Relaxed structures from a DFT study of Se on P's site in AlP (F-43m)

They can include metastable forms and reference structures, such as a clean host or a free molecule. Learned potentials proposed many of the starting structures, and made any amorphous part.

A periodic cell (Al27P26Se, charge +1), relaxed in r2SCAN:
54
Lattice="-8.2175 0 8.2175 0 8.2175 8.2175 -8.2175 8.2175 0" pbc="T T T"
Al -5.477 2.737 2.738
Al -2.736 5.476 2.747
Al -0.077 2.825 2.817
Al -5.389 8.135 2.825
P -4.107 4.106 4.106
P -6.86 6.842 4.117
P -9.59 9.576 4.114
Al -2.736 2.743 5.479
Al -10.956 5.483 5.479
Al -5.467 5.475 5.477
Al -0.006 5.475 5.478
Al -8.21 8.223 5.495
Al -2.734 8.204 5.478
Al -5.477 10.954 5.497
P -6.867 4.122 6.837
P -9.588 6.854 6.844
P -4.109 6.851 6.85
P -12.318 9.577 6.841
P -9.583 12.324 6.85
P -6.842 9.59 6.854
Al -5.399 2.825 8.136
Al -0.083 8.136 8.13
Al -8.213 5.502 8.219
Al -2.736 5.476 8.209
Al -10.938 8.223 8.222
Al -5.475 8.217 8.219
Al -8.213 10.955 8.218
Al -2.757 10.955 8.219
Al -5.479 13.68 8.222
P -9.594 4.121 9.565
P -12.315 6.842 9.572
P -6.845 6.856 9.587
Se -15.063 9.577 9.586
P -9.579 9.59 9.587
P -4.112 9.591 9.586
P -12.313 12.336 9.605
P -6.844 12.322 9.585
P -9.592 15.058 9.602
Al -5.476 5.497 10.954
Al -8.214 8.218 10.954
Al -2.752 8.223 10.952
Al -10.935 10.953 10.954
Al -8.209 13.678 10.952
P -9.58 6.851 12.322
P -12.312 9.606 12.338
P -6.847 9.589 12.319
P -15.044 12.338 12.335
P -9.59 12.336 12.327
P -12.321 15.07 12.327
Al -5.479 8.223 13.679
Al -8.213 10.956 13.672
P -9.594 9.61 15.053
P -12.323 12.335 15.062
P -15.048 15.059 15.056

A periodic cell (Al27P26Se, atomic moments summing to 0.1 μB), relaxed in r2SCAN:
54
Lattice="-8.2175 0 8.2175 0 8.2175 8.2175 -8.2175 8.2175 0" pbc="T T T"
Al -5.479 5.473 0.008
Al -2.745 0.009 2.743
Al -5.467 2.741 2.747
Al -0.088 2.832 2.824
Al -2.736 5.48 2.754
Al -5.377 8.126 2.84
P -4.102 4.115 4.116
P -6.859 6.845 4.125
P -9.587 9.589 4.112
Al -5.473 0.01 5.47
Al -10.955 5.481 5.48
Al -5.46 5.48 5.485
Al -0.013 5.481 5.477
Al -8.22 8.228 5.491
Al -2.737 8.203 5.481
Al -10.955 10.956 5.483
Al -5.473 10.963 5.496
P -6.867 4.127 6.84
P -9.593 6.864 6.843
P -12.323 9.588 6.848
P -9.588 12.334 6.845
P -4.111 6.859 6.857
P -6.846 9.595 6.853
Al -5.389 2.832 8.135
Al -0.097 8.131 8.122
Al -8.223 5.499 8.214
Al -2.74 5.477 8.21
Al -10.945 8.228 8.219
Al -5.472 8.225 8.221
Al -8.223 10.958 8.214
Al -2.752 10.965 8.218
P -9.593 4.13 9.568
P -12.312 6.847 9.577
P -6.845 6.858 9.589
Se -15.058 9.576 9.588
P -9.582 9.597 9.588
P -4.107 9.597 9.591
P -12.317 12.345 9.61
P -6.848 12.325 9.591
P -9.596 15.065 9.598
Al -5.47 5.496 10.966
Al -8.216 8.225 10.958
Al -10.943 10.96 10.96
Al -8.215 13.691 10.955
P -9.581 6.86 12.32
P -12.312 9.613 12.344
P -6.846 9.598 12.326
P -15.048 12.342 12.336
P -9.585 12.341 12.322
P -12.318 15.08 12.335
Al -8.221 10.963 13.682
P -9.6 9.617 15.052
P -12.329 12.344 15.072
P -15.053 15.064 15.055

A periodic cell (Al64P63Se, charge +1), relaxed in r2SCAN:
128
Lattice="-10.9567 0 10.9567 0 10.9567 10.9567 -10.9567 10.9567 0" pbc="T T T"
Al -5.481 5.478 0.002
Al -5.485 2.743 2.741
Al -8.214 5.472 2.742
Al -2.749 5.487 2.745
Al -5.47 8.208 2.746
Al -0.084 2.826 2.823
Al -8.131 10.872 2.826
P -4.109 4.109 4.108
P -6.848 6.847 4.109
P -9.601 9.58 4.116
P -12.333 12.314 4.114
Al -5.481 0.004 5.476
Al -8.215 2.743 5.471
Al -2.748 2.745 5.486
Al -10.955 5.478 5.475
Al -5.477 5.478 5.48
Al -0.006 5.487 5.487
Al -13.697 8.22 5.479
Al -8.211 8.208 5.487
Al -2.74 8.214 5.48
Al -5.469 10.949 5.488
Al -10.954 10.959 5.499
Al -8.219 13.695 5.502
P -6.849 4.109 6.847
P -9.591 6.85 6.848
P -4.109 6.846 6.848
P -12.328 9.588 6.85
P -6.848 9.587 6.848
P -15.066 12.325 6.848
P -12.326 15.066 6.847
P -9.587 12.327 6.858
Al -5.471 2.745 8.208
Al -13.698 5.483 8.215
Al -8.212 5.487 8.208
Al -2.74 5.477 8.217
Al -16.435 8.22 8.216
Al -10.955 8.222 8.219
Al -5.477 8.215 8.216
Al -0.007 8.208 8.209
Al -2.749 10.949 8.207
Al -13.694 10.96 8.22
Al -8.214 10.954 8.224
Al -10.96 13.699 8.224
Al -5.481 13.694 8.22
Al -8.22 16.434 8.22
P -9.603 4.117 9.578
P -6.849 6.848 9.587
P -12.329 6.853 9.585
P -15.064 9.588 9.585
P -9.588 9.59 9.588
P -4.109 9.587 9.587
P -17.799 12.314 9.58
P -12.325 12.327 9.588
P -6.848 12.328 9.588
P -15.067 15.066 9.587
P -9.586 15.066 9.588
P -12.326 17.804 9.587
Al -8.135 2.826 10.873
Al -0.088 10.872 10.869
Al -10.955 5.501 10.958
Al -5.469 5.488 10.951
Al -13.694 8.221 10.959
Al -8.214 8.224 10.953
Al -2.748 8.208 10.95
Al -16.415 10.959 10.959
Al -10.955 10.959 10.958
Al -5.485 10.953 10.953
Al -13.69 13.699 10.954
Al -8.219 13.695 10.958
Al -2.763 13.695 10.957
Al -10.96 16.427 10.954
Al -8.22 19.152 10.958
P -12.335 4.117 12.311
P -15.066 6.85 12.323
P -9.588 6.86 12.326
P -17.798 9.58 12.313
P -12.326 9.59 12.325
P -6.849 9.589 12.326
Se -20.545 12.324 12.326
P -15.056 12.327 12.326
P -9.587 12.328 12.326
P -4.12 12.327 12.325
P -17.798 15.074 12.341
P -12.326 15.066 12.327
P -6.849 15.066 12.324
P -15.065 17.806 12.329
P -9.588 17.795 12.326
P -12.334 20.537 12.339
Al -8.22 5.502 13.694
Al -10.96 8.224 13.699
Al -5.48 8.221 13.693
Al -13.69 10.954 13.699
Al -8.219 10.959 13.694
Al -2.761 10.959 13.693
Al -16.412 13.695 13.695
Al -10.956 13.694 13.694
Al -13.693 16.434 13.694
Al -10.955 19.152 13.694
P -12.326 6.848 15.065
P -15.065 9.587 15.066
P -9.587 9.589 15.064
P -17.796 12.342 15.074
P -12.326 12.328 15.065
P -6.849 12.327 15.064
P -20.529 15.074 15.073
P -15.064 15.07 15.068
P -9.589 15.066 15.064
P -17.803 17.809 15.067
P -12.329 17.805 15.068
P -15.068 20.545 15.066
Al -8.22 8.221 16.433
Al -10.961 10.953 16.428
Al -13.694 13.694 16.433
Al -16.434 16.439 16.436
P -12.327 9.587 17.804
P -15.066 12.331 17.804
P -9.588 12.327 17.793
P -17.802 15.07 17.807
P -12.33 15.071 17.802
P -20.541 17.806 17.805
P -15.067 17.809 17.804
P -17.803 20.545 17.802
Al -10.956 13.695 19.15
Al -8.22 10.96 19.152
P -12.336 12.342 20.534
P -15.068 15.07 20.541
P -17.802 17.805 20.541
P -20.531 20.537 20.536

A periodic cell (Al27P26Se, charge +1), relaxed in HSE06:
54
Lattice="-8.2175 0 8.2175 0 8.2175 8.2175 -8.2175 8.2175 0" pbc="T T T"
Al -5.477 2.737 2.738
Al -2.736 5.476 2.747
Al -0.077 2.825 2.817
Al -5.389 8.135 2.825
P -4.107 4.106 4.106
P -6.86 6.842 4.117
P -9.59 9.576 4.114
Al -2.736 2.743 5.479
Al -10.956 5.483 5.479
Al -5.467 5.475 5.477
Al -0.006 5.475 5.478
Al -8.21 8.223 5.495
Al -2.734 8.204 5.478
Al -5.477 10.954 5.497
P -6.867 4.122 6.837
P -9.588 6.854 6.844
P -4.109 6.851 6.85
P -12.318 9.577 6.841
P -9.583 12.324 6.85
P -6.842 9.59 6.854
Al -5.399 2.825 8.136
Al -0.083 8.136 8.13
Al -8.213 5.502 8.219
Al -2.736 5.476 8.209
Al -10.938 8.223 8.222
Al -5.475 8.217 8.219
Al -8.213 10.955 8.218
Al -2.757 10.955 8.219
Al -5.479 13.68 8.222
P -9.594 4.121 9.565
P -12.315 6.842 9.572
P -6.845 6.856 9.587
Se -15.063 9.577 9.586
P -9.579 9.59 9.587
P -4.112 9.591 9.586
P -12.313 12.336 9.605
P -6.844 12.322 9.585
P -9.592 15.058 9.602
Al -5.476 5.497 10.954
Al -8.214 8.218 10.954
Al -2.752 8.223 10.952
Al -10.935 10.953 10.954
Al -8.209 13.678 10.952
P -9.58 6.851 12.322
P -12.312 9.606 12.338
P -6.847 9.589 12.319
P -15.044 12.338 12.335
P -9.59 12.336 12.327
P -12.321 15.07 12.327
Al -5.479 8.223 13.679
Al -8.213 10.956 13.672
P -9.594 9.61 15.053
P -12.323 12.335 15.062
P -15.048 15.059 15.056

A periodic cell (Al27P26Se, net moment 1 μB), relaxed in HSE06:
54
Lattice="-8.2175 0 8.2175 0 8.2175 8.2175 -8.2175 8.2175 0" pbc="T T T"
Al -2.744 0.003 2.74
Al -5.468 2.736 2.745
Al -0.085 2.826 2.82
Al -2.734 5.473 2.751
Al -5.376 8.124 2.837
P -4.102 4.111 4.113
P -6.857 6.84 4.121
P -9.585 9.583 4.107
Al -5.471 0.004 5.469
Al -10.954 5.477 5.478
Al -5.46 5.474 5.482
Al -0.012 5.475 5.474
Al -8.218 8.223 5.487
Al -2.735 8.198 5.478
Al -10.953 10.95 5.478
Al -5.473 10.956 5.494
P -6.867 4.122 6.838
P -9.59 6.859 6.84
P -12.323 9.584 6.847
P -9.588 12.329 6.843
P -4.111 6.854 6.854
P -6.846 9.589 6.851
Al -5.39 2.827 8.133
Al -0.096 8.127 8.12
Al -8.222 5.494 8.212
Al -2.739 5.474 8.206
Al -10.945 8.221 8.215
Al -5.472 8.219 8.219
Al -8.222 10.954 8.211
Al -2.751 10.957 8.215
Al -5.476 13.686 8.22
P -9.593 4.124 9.563
P -12.312 6.842 9.576
P -6.844 6.853 9.587
Se -15.062 9.572 9.588
P -9.582 9.591 9.582
P -4.107 9.592 9.589
P -12.314 12.339 9.606
P -6.845 12.321 9.586
P -9.594 15.059 9.596
Al -8.216 8.22 10.954
Al -10.94 10.954 10.957
Al -13.686 13.708 10.961
Al -8.213 13.684 10.953
P -9.579 6.855 12.318
P -12.31 9.61 12.343
P -6.844 9.589 12.323
P -15.045 12.338 12.334
P -9.585 12.337 12.32
P -12.318 15.074 12.331
Al -8.219 10.959 13.677
P -9.597 9.613 15.047
P -12.327 12.336 15.068
P -15.053 15.059 15.053

A periodic cell (Al27P26Se, charge +1), relaxed in DD-RSH-CAM:
54
Lattice="-8.2175 0 8.2175 0 8.2175 8.2175 -8.2175 8.2175 0" pbc="T T T"
Al -5.477 2.737 2.738
Al -2.736 5.476 2.747
Al -0.077 2.825 2.817
Al -5.389 8.135 2.825
P -4.107 4.106 4.106
P -6.86 6.842 4.117
P -9.59 9.576 4.114
Al -2.736 2.743 5.479
Al -10.956 5.483 5.479
Al -5.467 5.475 5.477
Al -0.006 5.475 5.478
Al -8.21 8.223 5.495
Al -2.734 8.204 5.478
Al -5.477 10.954 5.497
P -6.867 4.122 6.837
P -9.588 6.854 6.844
P -4.109 6.851 6.85
P -12.318 9.577 6.841
P -9.583 12.324 6.85
P -6.842 9.59 6.854
Al -5.399 2.825 8.136
Al -0.083 8.136 8.13
Al -8.213 5.502 8.219
Al -2.736 5.476 8.209
Al -10.938 8.223 8.222
Al -5.475 8.217 8.219
Al -8.213 10.955 8.218
Al -2.757 10.955 8.219
Al -5.479 13.68 8.222
P -9.594 4.121 9.565
P -12.315 6.842 9.572
P -6.845 6.856 9.587
Se -15.063 9.577 9.586
P -9.579 9.59 9.587
P -4.112 9.591 9.586
P -12.313 12.336 9.605
P -6.844 12.322 9.585
P -9.592 15.058 9.602
Al -5.476 5.497 10.954
Al -8.214 8.218 10.954
Al -2.752 8.223 10.952
Al -10.935 10.953 10.954
Al -8.209 13.678 10.952
P -9.58 6.851 12.322
P -12.312 9.606 12.338
P -6.847 9.589 12.319
P -15.044 12.338 12.335
P -9.59 12.336 12.327
P -12.321 15.07 12.327
Al -5.479 8.223 13.679
Al -8.213 10.956 13.672
P -9.594 9.61 15.053
P -12.323 12.335 15.062
P -15.048 15.059 15.056

A periodic cell (Al27P26Se, net moment 1 μB), relaxed in DD-RSH-CAM:
54
Lattice="-8.2175 0 8.2175 0 8.2175 8.2175 -8.2175 8.2175 0" pbc="T T T"
Al -2.744 0.003 2.74
Al -5.468 2.736 2.745
Al -0.085 2.826 2.82
Al -2.734 5.473 2.751
Al -5.376 8.124 2.837
P -4.102 4.111 4.113
P -6.857 6.84 4.121
P -9.585 9.583 4.107
Al -5.471 0.004 5.469
Al -10.954 5.477 5.478
Al -5.46 5.474 5.482
Al -0.012 5.475 5.474
Al -8.218 8.223 5.487
Al -2.735 8.198 5.478
Al -10.953 10.95 5.478
Al -5.473 10.956 5.494
P -6.867 4.122 6.838
P -9.59 6.859 6.84
P -12.323 9.584 6.847
P -9.588 12.329 6.843
P -4.111 6.854 6.854
P -6.846 9.589 6.851
Al -5.39 2.827 8.133
Al -0.096 8.127 8.12
Al -8.222 5.494 8.212
Al -2.739 5.474 8.206
Al -10.945 8.221 8.215
Al -5.472 8.219 8.219
Al -8.222 10.954 8.211
Al -2.751 10.957 8.215
Al -5.476 13.686 8.22
P -9.593 4.124 9.563
P -12.312 6.842 9.576
P -6.844 6.853 9.587
Se -15.062 9.572 9.588
P -9.582 9.591 9.582
P -4.107 9.592 9.589
P -12.314 12.339 9.606
P -6.845 12.321 9.586
P -9.594 15.059 9.596
Al -8.216 8.22 10.954
Al -10.94 10.954 10.957
Al -13.686 13.708 10.961
Al -8.213 13.684 10.953
P -9.579 6.855 12.318
P -12.31 9.61 12.343
P -6.844 9.589 12.323
P -15.045 12.338 12.334
P -9.585 12.337 12.32
P -12.318 15.074 12.331
Al -8.219 10.959 13.677
P -9.597 9.613 15.047
P -12.327 12.336 15.068
P -15.053 15.059 15.053
